Simulation summary

1. tetragonal Ga3In2As5 (I-4m2), under uniaxial strain of +0.75% in the [110] direction: MACE-MPA-0 (machine-learned potential) mean atomic volume 26 Å³ per atom
2. orthorhombic W2Ta (Fmmm), biaxially strained by +0.75% in the (001) plane: EAM (force field) energy difference ΔE with respect to the unstrained lattice 2.626 meV/atom, mean in-plane stress σ∥ (positive = tensile) 3.360 GPa
3. tetragonal Al4CuRh (P4/mmm), pressure: 10 GPa: DFT (r2SCAN) lattice parameter a 4.118 Å, lattice parameter c 5.387 Å, mass density 4.988 g/cm³, mean nearest-neighbour (NN) spacing 2.457 Å, minimum first-shell coordination distance d_min of Rh 2.466 Å, longest Rh–X distance (X = first-shell neighbor) 2.693 Å
4. trigonal YGa3In2N6 (P3m1), under biaxial strain of +1.5% in the (0001) plane, other dimensions fixed: HSE06@PBE calculated E_gap 1.5 eV
5. α-Ti (P63/mmc), +1.5% uniaxial strain along [1-100]: DFT (r2SCAN) wavenumber of the lowest-lying optical phonon at the Brillouin zone centre (negative if imaginary) 148.6 cm^-1
6. monoclinic Ta2SnMnO8 (C2/m), under biaxial strain of +2.4% in the (100) plane, other dimensions fixed: DFT (PBEsol) mean nearest-neighbour (NN) spacing 1.881 Å, minimum first-shell coordination distance d_min of Sn 2.030 Å, longest Sn–X distance (X = first-shell neighbor) 2.097 Å
7. cubic SnSi3C4 (P-43m), -3.6% [111] uniaxial strain, lateral dimensions fixed: DFT-LDA mean nearest-neighbour (NN) spacing 1.885 Å, minimum first-shell coordination distance d_min of Si 1.856 Å, longest Si–X distance (X = first-shell neighbor) 1.889 Å
8. molybdenum disulphide, 2D form: revPBE VBM depth below vacuum 5.7 eV
9. monoclinic vanadium(III) oxychloride (P2/c): DFT (PBEsol) largest atomic spin magnetic moment 1.401 μ_B; vs experiment: ordered moment = 1.3 μB (monoclinic low-temperature phase, P112/n, for V, 2 K, neutron powder diffraction)
10. tetragonal chromium niobate (I-4m2), biaxially strained by +2% in the (001) plane: DFT-LDA density of states N(E) averaged over approximately EF ± 0.2 eV 0.105 states/eV per atom, spin polarisation near the Fermi level 65.83 %, largest atomic spin magnetic moment 2.707 μ_B
11. tetragonal TaGaBa2O6 (P4/mmm), under biaxial strain of +2.4% in the (100) plane, other dimensions fixed: DFT (PBEsol) (remark: doubtful) calculated E_gap 1.3 eV
12. monoclinic AlScYN3 (P21), keeping the YGaAlN3 lattice: DFT (PBE) mean nearest-neighbour (NN) spacing 1.955 Å, average distance from the Sc site to its 4 nearest neighbors 2.062 Å